Within HISS, a (100)-oriented film of gadolinium orthovanadate (about 7 Å thick, with S for the outermost O) is found to have a computed VBM–CBM gap of 2.92 eV.
Within HSE12s, La2Ir2ZnPd (C2/m) is found to have a computed VBM–CBM gap of 0.00 eV.
The (11-20) face of hexagonal Sc2InSe (P63/mmc) (5.4 Å film) was studied in BEEF-vdW, where its computed VBM–CBM gap equals 0.00 eV.
Within HSE06 hybrid DFT, the (100) face of monoclinic GaAl2N3 (C2/m) (18.5 Å film) is found to have a computed VBM–CBM gap of 3.18 eV. In the lab, GaAl2N3 (alloy, P63mc) shows a band gap of 4.87 eV (film, optical transmittance and reflectance).